Calculations on Al2B4N5P (Cm, No. 8) (+1.6% (001) biaxial strain) with rev-vdW-DF2 yield a cell volume per atom of 11.6 A^3/atom.
With DFT-PBEsol, we obtain for V2O4Se (C2/m) (at 6 GPa) a cell volume per atom of 16.8 A^3/atom.
With PBE+U, we obtain for CoCr3Li4O8 (P2, No. 3) a cell volume per atom of 8.9 A^3/atom.
With rev-vdW-DF2, we obtain for WNbTe4 (P-6m2, No. 187) (uniaxial strain ε = +1% along [1-100]) a cell volume per atom of 26.1 A^3/atom.
With PET-MAD-S 1.6 (machine-learned potential), we obtain for YGa2InN4 (I-4m2) a cell volume per atom of 11.7 A^3/atom.
With PBE+U, we obtain for Mn2Rb2CsF7 (I4/mmm, No. 139) a cell volume per atom of 18.0 A^3/atom.
With DFT-PBE, we obtain for FeSi-type ruthenium monosilicide a cell volume per atom of 13.3 A^3/atom.
Calculations on AgBiGe2P4 (I-4) (+2% biaxial strain in the (001) plane) with SevenNet-0 (machine-learned potential) yield a cell volume per atom of 24.0 A^3/atom.
Calculations on Ta2WReS8 (Pmm2) (+1% biaxial strain in the (010) plane) with PBE+D3(BJ) yield a cell volume per atom of 18.2 A^3/atom.
With SevenNet-0 (machine-learned potential), we obtain for Cu2NiCo2 (Immm, No. 71) a cell volume per atom of 11.2 A^3/atom.
Calculations on K3Cl2Br (P-6m2, No. 187) with MS2 yield a cell volume per atom of 32.7 A^3/atom.
Calculations on In4CuAg (I422, No. 97) with SevenNet-l3i5 (machine-learned potential) yield a cell volume per atom of 21.9 A^3/atom.
With DFT (r2SCAN), we obtain for MoHfN2 (P-3m1, No. 164) (-1.6% (10-10) biaxial strain) a cell volume per atom of 10.7 A^3/atom.
Experimentally, Ta2C (P-3m1) has a volume of 13.77 Å³/atom (293 K, diffraction). Calculations on alpha-ditantalum carbide (P-3m1, No. 164) with MS2 yield a cell volume per atom of 13.6 A^3/atom.
With DFT (r2SCAN), we obtain for InSc2BN4 (P3m1) a cell volume per atom of 12.9 A^3/atom.
Calculations on NiCo5Ti4 (P4/mmm, No. 123) with DFT-PBE yield a cell volume per atom of 12.7 A^3/atom.
With DFT-PBEsol, we obtain for CdSnSi2O6 (C2/c, No. 15) a cell volume per atom of 12.8 A^3/atom.
With rigid-ion Morse (force field), we obtain for SnSi2O6 (C222, No. 21) a cell volume per atom of 16.8 A^3/atom.
Calculations on Hf2ZrS4Se2 (P3m1, No. 156) (+0.5% (0001) biaxial strain) with PBE+D3(BJ) yield a cell volume per atom of 22.7 A^3/atom.
With DFT-PBEsol, we obtain for CoPtGeSi (Pmc21, No. 26) a cell volume per atom of 13.7 A^3/atom.
Measurements on InP (F-43m) find a volume of 25.41 Å³/atom (diffraction). With LAK, we obtain for WZ indium monophosphide a cell volume per atom of 26.7 A^3/atom.
With DFT (r2SCAN), we obtain for NbTiO4 (I-4m2, No. 119) a cell volume per atom of 12.4 A^3/atom.
In experiments on AgMg (Pm-3m), the volume is 18.16 Å³/atom (diffraction). With DFT-PBE, we obtain for B2 AgMg (Pm-3m, No. 221) a cell volume per atom of 18.5 A^3/atom.
Experiment gives TaSe2 (P63mc) a volume of 21.75 Å³/atom (diffraction). With r2SCAN+D3(BJ), we obtain for 4Hc-TaSe2 (P63mc) a cell volume per atom of 22.1 A^3/atom.